Computed values

Y6P3Te2S in C2/m, #12 | optB88-vdW | volume: 25 Å³ per atom
SrLaAg2Sn2 in P-3m1, #164 | SevenNet-l3i5 (machine-learned potential) | volume: 28 Å³ per atom
MgAgInSn in Cm, #8 | r²SCAN | E_form: 0.0 eV/atom
Mg2Cu3PtZn6 in Imm2 | SevenNet-l3i5 (machine-learned potential) | E_form: -0.2 eV/atom
TaV5 in P-3m1, #164 | r²SCAN | calculated VBM–CBM gap: 0.0 eV
AgIn2AlF6 in Fm-3m | PET-MAD-S 1.6 (machine-learned potential) | E_form: -2.5 eV/atom
Sr4AsP11 in P1 | HSE | lowest optical-branch frequency at the BZ center (negative for an imaginary mode): 30.07 cm-1
NbVAu2 in P4/mmm, +1.5% biaxial strain in the (110) plane, other dimensions held | rSCAN | electronic DOS in a window of about ±0.2 eV centered on the Fermi energy: 1.109 states/eV per atom | avg. Fermi velocity v_F: 3.434 10⁵ m/s
AuInAg2 in P4mm, #99 | HISS+SOC (remark: doubtful) | avg. Fermi velocity v_F: 12.64 10⁵ m/s
TiSe2 in P2_1/c, #14 | r²SCAN | volume: 21 Å³ per atom [experiment: TiSe2 (P-3m1): volume = 21.60 Å³/atom (diffraction)]
Mg2Mn5Se2Te5 in R3m, #160 | SevenNet-0 (machine-learned potential) (remark: not the ground state) | K_0: 42 GPa
RuCu4Al5 in P4/m, #83 | r²SCAN | intrinsic resistivity at 300 K: 12 μΩ·cm
TaPt2 in Immm, #71 | MS-PBEl | E_form: -0.8 eV/atom
HfZrGeN in P-6m2, #187, with the lattice vectors of HfZrSnN | HSE | calculated VBM–CBM gap: 0.0 eV
Al2NP in Pmn2_1, #31, at 6 gigapascals | GGA-PBEsol | lowest optical-branch frequency at the BZ center (negative for an imaginary mode): 62.32 cm-1
ZrTa2Rh9 in P-3m1, #164, +1% [11-20] uniaxial strain | r²SCAN | a: 5.495 Å | lattice parameter c: 6.716 Å | crystallographic density D_x: 12.96 g/cm^3 | mean NN distance: 2.719 Å | d_min(Ta–first shell): 2.723 Å | d_max from Ta to its first coordination shell: 2.775 Å
NaCl-type BaTe, +0.75% biaxial strain parallel to (001) | PET-MAD-S 1.6+D3(BJ) (machine-learned potential) | E(ε) − E(0): 1.335 meV/atom | average in-plane stress (σ_xx + σ_yy)/2 (tensile > 0): 0.623 GPa
ordered Hf0.5Zr0.5RuSb in P-4m2, #115, +2.4% [110] uniaxial strain | HSE | calculated VBM–CBM gap: 0.0 eV
TiAgCl6 in P-1 | SevenNet-l3i5 (machine-learned potential) | volume: 28 Å³ per atom
CoPt5 in P-62m, #189 | GGA-PBEsol | K_0: 269 GPa
ordered In0.5Ga0.5P0.5Sb0.5 in P3m1, #156, -2% biaxial strain parallel to (0001) | r²SCAN (remark: without LO-TO splitting) | highest phonon wavenumber at q = 0 (without LO–TO splitting): 313 cm-1
Zr4Ag3In in P4/mmm | LDA | electronic DOS in a window of about ±0.2 eV centered on the Fermi energy: 0.917 states/eV per atom
ZrTi2Ni3Si3 in P3m1, #156, under biaxial strain of +3% in the (0001) plane, other dimensions fixed | LC-ωPBE | calculated VBM–CBM gap: 4.6 eV
RbInSbH in P3m1, #156, with the lattice vectors of RbGaSbH | r²SCAN (remark: without LO-TO splitting) | highest phonon wavenumber at q = 0 (without LO–TO splitting): 1502 cm-1